DFT results

SnWO5 in Pm, at 12 GPa by DFT (PBE) => atomic volume 12.6 Å3/atom
CaSnO3 in R3m by GW (G0W0 from PBE) => calculated band gap 3.57 eV; vs experiment: CaSnO3 (orthorhombic perovskite): band gap 4.4 eV
SSeZr in C2/m, monoclinic by HSE06 hybrid DFT => calculated band gap 0.84 eV; vs experiment: SSeZr (alloy, P-3m1): band gap 1.32 eV (optical absorption)
ordered MoS₀.₅Se₁.₅ in P3m1, trigonal by optB88-vdW => formation energy -0.74 eV atom⁻¹
Al₂CdPd in Fm-3m, cubic by r2SCAN meta-GGA (remark: without LO-TO splitting) => top zone-centre optical mode 214 1/cm
ordered LiCl₀.₇₅Br₀.₂₅ in Cmmm, orthorhombic by PET-OMAD-S (machine-learned potential) => formation energy -1.81 eV atom⁻¹
C₂CrN₃Zr₄ in I4/mmm, tetragonal by SevenNet-0 (machine-learned potential) (remark: without LO-TO splitting) => top zone-centre optical mode 659 1/cm
Co₃SiSn₃ in Cm, monoclinic, -1% isotropic strain within the (001) plane by PET-OMAD-S (machine-learned potential) => atomic volume 16.0 Å3/atom
corundum vanadium(III) oxide in R-3c, rhombohedral, -3% isotropic strain within the (10-10) plane by DFT (PBEsol) => DOS near EF (about ±0.2 eV) 0.411 states/eV per atom, electron spin polarization in an energy window around EF 40.18 %, max. atomic spin moment ms 0.986 μB, elastic strain energy 21.14 meV/atom, mean in-plane stress σ∥ (positive = tensile) -10.97 GPa; vs experiment: unstrained V2O3 (R-3c): ordered moment 1.2 μB (for V)
CdO₂Sn in Cmc2₁, orthorhombic by rVV10 => atomic volume 15.9 Å3/atom
Cd₂CuGaS₄ in I-42m, tetragonal by r2SCAN meta-GGA => effective mass of electrons 0.15 mₑ
TiSiO₄ (titanium orthosilicate) in P2, monoclinic by DFT (PBEsol) => formation energy -2.95 eV atom⁻¹